Simulation summary

Formula  Symmetry  Case  Theory  Remark  Result  measured
trigonal Au2Cd2O5  No. 164  -  PBE+D3(BJ)  -  unit cell dimension a 3.421 Å; unit-cell parameter c 11.58 Å; density ρ 9.884 g/cm3; mean nearest-neighbour distance 2.258 Å  -
monoclinic ReV2NbZr2  No. 12  biaxial ε_∥ = -1.5%, (010) plane  PET-MAD-S 1.6 (machine-learned potential)  -  strain-induced change in total energy 6.634 meV atom⁻¹; average in-plane stress (tensile positive) -4.033 GPa  -
rhombohedral LaKAsCl  No. 160  -  PET-OMAD-S (machine-learned potential)  -  C44 14.29 GPa  -
zinc-blende SiGe  F-43m  -  HSE06 hybrid DFT  -  computed energy gap 1.1 eV  Si0.5Ge0.5 (alloy, amorphous): optical gap = 1.45 eV (film, hydrogenated a-Si,Ge:H, about 50 at.% Ge, glow discharge, Tauc plot)
monoclinic VNi2Co2Si3  No. 6  -  SevenNet-l3i5 (machine-learned potential)  -  lowest zone-center optical phonon frequency (negative if imaginary) 82.02 cm^-1  -
CrI2  P21  -  PBE+D3(BJ)  -  highest spin moment of any atom 3.385 Bohr magnetons  CrI2 (Cmc21): ordered moment = 2.95 μB (for Cr, 8 K, time-of-flight neutron powder diffraction)
triclinic V2CuO4  No. 2  -  PBE+U  -  formation enthalpy -2.1 eV/atom  -
HfTi3C4  P-43m  -  GGA-PBE  -  V/N 14 Å³ per atom  -
trigonal Zn5MgO6  No. 156  -  WC  doubtful: it includes the strain energy of another functional's geometry  formation enthalpy -1.7 eV/atom  -
tetragonal Al6Ir5Rh  No. 123  -  GGA-PBEsol  -  density ρ 12.73 g/cm3; mean nearest-neighbour distance 2.582 Å; unit cell dimension a 2.987 Å; unit-cell parameter c 17.93 Å; average distance from the Ir site to its 8 nearest neighbors 2.591 Å  -
Ta3Cu  Pm-3m  -  GGA-PBEsol  -  formation enthalpy 0.2 eV/atom  -
cubic BiPtRhLi  No. 216  external pressure of 6 GPa  GGA-PBEsol  doubtful: the average over energy may be far from the value at the Fermi level itself, and can even change the other way  density of electronic states g(E) within roughly 0.2 eV on either side of the Fermi level 0.877 states/eV per atom  -
ScAlTa2O8  P2  -  rSCAN  -  orientationally averaged effective hole mass (harmonic average) 1.905 m_0  -
trigonal Ga2Hg2Se3Te  No. 156  -  DFT-LDA  -  formation enthalpy -0.2 eV/atom  -
K2NiF4-type C2S  -  -  r2SCAN meta-GGA  -  ΔE relative to Pnma 149.6 meV atom⁻¹  -
SiGe5N8  Pm  -  GGA-PBEsol  -  unit cell dimension a 8.008 Å; b-axis length 3.067 Å; unit-cell parameter c 8.023 Å; density ρ 4.892 g/cm3; mean nearest-neighbour distance 1.815 Å; β (conventional cell) 119.9 degrees  -
rhombohedral Ti5C2N3  No. 166  -  PET-MAD-S 1.6 (machine-learned potential)  without LO-TO splitting  ω_max(Γ) 638 cm^-1  -
SnGe2O6  C2  -  MACE-MPA-0 (machine-learned potential)  -  lowest zone-center optical phonon frequency (negative if imaginary) 95.67 cm^-1  -
YSc2In2N5  Immm  +1.6% biaxial strain in the (001) plane  GGA-PBE  doubtful  ε(0) 91  -
trigonal Mo2S2SeTe  No. 156  -  PBE0  -  computed smallest valence-to-conduction band gap at the same k-point 2.281 eV  -
orthorhombic MoTi3N2  No. 44  -  r2SCAN meta-GGA  -  density of electronic states g(E) within roughly 0.2 eV on either side of the Fermi level 0.668 states/eV per atom  -
orthorhombic ordered SnS0.5Se0.5  No. 31  +2% equibiaxial strain in (010), other strain components zero  optB88-vdW  -  computed smallest valence-to-conduction band gap at the same k-point 1.079 eV  -
cubic FeMn  No. 221  uniaxial strain ∥ [111]: +3%  GGA-PBEsol  -  unit cell dimension a 2.788 Å; density ρ 8.496 g/cm3; mean nearest-neighbour distance 2.395 Å; min. Fe–1NN distance 2.395 Å; longest Fe–neighbour distance in the first coordination sphere 2.473 Å; mean transverse strain ε_trans -0.659 %  -
SnGeTe2  -  sheet  GLLB-SC  -  orientationally averaged effective hole mass (harmonic average) 0.092 m_0  -